Crystal	Space group	Case	experiment	Functional	Remark	Result
PbF<sub>2</sub> (plumbous fluoride)	Fm-3m, no. 225	-1.2% biaxial strain in the (001) plane	unstrained PbF2 (cubic, Fm-3m): band gap 5.0 eV	GW (G0W0@PBE)	-	calculated band-gap energy 6.17 eV
NbW2MoSe8	P3m1	-3.6% biaxial strain in the (0001) plane	-	PBE+D3(BJ)	-	ε<sub>zz</sub> (z normal to the (0001) plane) 1.594 %
PdAu<sub>2</sub>InSn	P3m1, no. 156	-	-	GGA-PBE	-	calculated density 11.27 g/cm^3; mean nearest-neighbor separation 2.774 angstrom; a-axis lattice constant 4.635 angstrom; cell length c 5.811 angstrom; average nearest-neighbor distance at the 6-coordinate Pd site 2.921 angstrom
SrHfO<sub>3</sub> (strontium hafnium oxide)	Pnma, no. 62	-	SrHfO3 (Pnma): band gap 6.1 eV (film, spectroscopic ellipsometry)	HSE06@PBE	-	calculated band-gap energy 5.97 eV
BeMgO<sub>2</sub>	P3m1, no. 156	-	-	SevenNet-0 (machine-learned potential)	without LO-TO splitting	highest optical phonon frequency at Γ 974 1/cm
Pb<sub>2</sub>OS	R-3m, no. 166	-	-	MACE-MPA-0 (machine-learned potential)	-	G<sub>VRH</sub> 9.29 GPa; VRH-averaged elastic modulus E 26.69 GPa; C<sub>11</sub> 84.37 GPa; C<sub>12</sub> 74.76 GPa; C<sub>13</sub> 55.72 GPa; C<sub>33</sub> 91.80 GPa
ZnPbS<sub>2</sub>	Pmmn, no. 59	-	-	LDA	doubtful: the gap is so narrow that the bands may be inverted	directionally averaged hole effective mass (harmonic mean) 0.291 m_e
In<sub>3</sub>GaTe<sub>4</sub>	-	2D sheet, on the lattice of In3GaSe4	-	r2SCAN+D3(BJ)	doubtful	ionization energy 5.03 eV